Computed values

C14 Fe₂Nb
functional: DFT (r2SCAN)
a-axis length: 4.884 Å
c-axis length: 7.947 Å
experiment: a = 4.82, c = 7.87 Å (MgZn2 type (C14))

rock-salt praseodymium arsenide
functional: rev-vdW-DF2
a-axis length: 6.050 Å
experiment: a = 6.009 Å (NaCl type)

B2 AlIr
functional: DFT (r2SCAN)
a-axis length: 2.993 Å
experiment: a = 2.977 Å (B2)

Sn₃ZnCs₂Se₈ (P2₁2₁2₁)
functional: DFT-PBE
remark: it relaxed far from the starting structure
a-axis length: 7.934 Å
lattice parameter b: 13.743 Å
c-axis length: 18.918 Å
experiment: a = 7.815, b = 12.653, c = 18.375 Å (293 K, diffraction, on the paper's own axes)

α-cadmium phosphide
functional: rVV10
a-axis length: 8.903 Å
c-axis length: 12.523 Å
experiment: a = 8.746, c = 12.28 Å (tetragonal)

half-Heusler SnPtTi (F4̄3m)
functional: optB88-vdW
a-axis length: 6.222 Å
experiment: a = 6.16 Å (diffraction)

α-magnesium antimonide
functional: PBE0
a-axis length: 4.567 Å
c-axis length: 7.214 Å
experiment: a = 4.573, c = 7.229 Å (D5_2)

Cs₂In₂Te₆O₁₆ (P1̄)
functional: revTPSS
a-axis length: 5.840 Å
lattice parameter b: 7.962 Å
c-axis length: 11.253 Å
lattice angle α: 77.93 degrees
β angle: 89.76 degrees
angle between the a and b axes: 72.00 degrees

Ba(N3)2 (P21/m)
functional: HSEsol
a-axis length: 5.410 Å
lattice parameter b: 4.334 Å
c-axis length: 9.523 Å
β angle: 99.27 degrees
experiment: a = 5.448, b = 4.399, c = 9.613 Å (single crystal, single-crystal X-ray diffraction, on the paper's own axes)

defect pyrochlore silver antimonate
functional: optB88-vdW
a-axis length: 10.392 Å
experiment: a = 10.23 Å (cubic)

dinickel boride (I4/mcm)
functional: revPBE
a-axis length: 5.000 Å
c-axis length: 4.292 Å
experiment: a = 4.991, c = 4.247 Å (C16)

IrGe (Pnma)
functional: r2SCAN+rVV10
a-axis length: 5.566 Å
lattice parameter b: 3.541 Å
c-axis length: 6.273 Å
experiment: a = 5.611, b = 3.49, c = 6.281 Å (diffraction, on the paper's own axes)

tetragonal barium peroxide
functional: DFT (r2SCAN)
a-axis length: 3.810 Å
c-axis length: 6.858 Å
experiment: a = 3.806, c = 6.841 Å (C11)

tungsten tetraboride (P6₃/mmc)
functional: PBE0
a-axis length: 2.941 Å
c-axis length: 10.926 Å

almandine (Al₂Fe₃Si₃O₁₂)
functional: optB86b-vdW
a-axis length: 11.554 Å
experiment: a = 11.526 Å (almandine)

VMg₂BiO₆ (Pnma)
functional: r2SCANh
a-axis length: 12.228 Å
lattice parameter b: 5.434 Å
c-axis length: 7.887 Å

DyAs (Fm-3m)
functional: rev-vdW-DF2
a-axis length: 5.775 Å
experiment: a = 5.79 Å (NaCl type, 298 K)

fcc copper
functional: r2SCAN+rVV10
a-axis length: 3.561 Å
experiment: a = 3.61 Å (cubic)

SnGeS₃ (P2₁/c)
functional: rVV10
a-axis length: 7.294 Å
lattice parameter b: 10.244 Å
c-axis length: 6.978 Å
β angle: 105.27 degrees
experiment: b = 10.22, c = 6.873 Å (on the paper's own axes)

Ti4Ni2O (Fd-3m)
functional: DFT-PBE
a-axis length: 11.329 Å
experiment: a = 11.3 Å (E9_3)

samarium scandate (Pnma)
functional: DFT (r2SCAN)
a-axis length: 5.774 Å
lattice parameter b: 7.966 Å
c-axis length: 5.513 Å
experiment: a = 5.758, b = 7.975, c = 5.531 Å (diffraction, on the paper's own axes)

Zn₃P₂S₈ (P4̄n2)
functional: r2SCAN+rVV10
a-axis length: 7.754 Å
c-axis length: 9.074 Å
experiment: a = 7.823, c = 9.053 Å (diffraction)

Laves phase Bi₂Cs
functional: hybrid DFT (HSE06)
a-axis length: 9.758 Å
experiment: a = 9.76 Å (C15 Cu2Mg type)

ThSi (Pnma)
functional: B3LYP
a-axis length: 7.924 Å
lattice parameter b: 4.296 Å
c-axis length: 5.984 Å
experiment: a = 7.88, b = 4.15, c = 5.89 Å (diffraction, on the paper's own axes)